First-principles data

DFT (r2SCAN) run on tetragonal AgFe2SbTe4 [I-42m] (remark: not the ground state) finished: formation enthalpy = 0.06 eV/atom
TM run on trigonal In3Al3P5Sb [P3m1], (10-10)-plane biaxial strain: +1.5% finished: density of states within about 0.4 eV of the Fermi energy = 0.092 states/eV per atom
DFT (LDA) run on orthorhombic ZrS5 [Cmcm] (remark: doubtful: it includes the strain energy of another functional's geometry) finished: formation enthalpy = -0.87 eV/atom
RPA@r²SCAN run on hexagonal Co4ZnGaN2 [P-6m2] finished: formation enthalpy = 0.12 eV/atom
hybrid DFT (HSE06) run on PbGeSeO6 [P312] finished: mean atomic volume = 12.8 A^3/atom
rVV10 run on triclinic C4H10Br2CuN10 [P-1], under 2 GPa pressure finished: maximum atom-resolved spin moment = 0.511 μB
DFT (r2SCAN) run on Ta2CrPd9 [P4/mmm] finished: formation enthalpy = -0.39 eV/atom
r²SCAN+D3(BJ) run on triclinic C7H8N2O2 [P-1] finished: mean atomic volume = 9.2 A^3/atom; vs lab value: volume 10.10 Å³/atom (223 K, diffraction)
hybrid DFT (HSE06) run on Sc6Ru4FeCo [P4/mmm], +3% uniaxial strain along [100] (remark: doubtful) finished: mean atomic volume = 16.8 A^3/atom
DFT-PBEsol run on monoclinic Sc2Cr2CSi2 [C2/m], uniaxial strain ε = +2% along [001] finished: mean atomic volume = 14.0 A^3/atom
HSE12 run on orthorhombic CH3Cl [Cmc21] finished: calculated VBM–CBM gap = 7.64 eV
DFT (LDA) run on rhombohedral GeSiC2 [R3m] finished: formation enthalpy = 0.30 eV/atom
r²SCAN0 run on monoclinic Rb2HgSe2 [C2/m], at the lattice parameters of Cs2HgSe2 finished: calculated smallest valence-to-conduction band gap at the same k-point = 3.220 eV
DFT (r2SCAN) run on B2 CoGa, uniaxial strain ε = +2.4% along [001] finished: calculated VBM–CBM gap = 0.00 eV
PET-MAD-S 1.6+D3(BJ) (machine-learned potential) run on triclinic C6H12S2 [P-1] finished: mean atomic volume = 10.1 A^3/atom
DFT (r2SCAN) run on SrZrO3 [Cmcm], at 7.5 GPa (remark: doubtful) finished: direction-averaged hole mass mh (harmonic mean) = 1.831 mₑ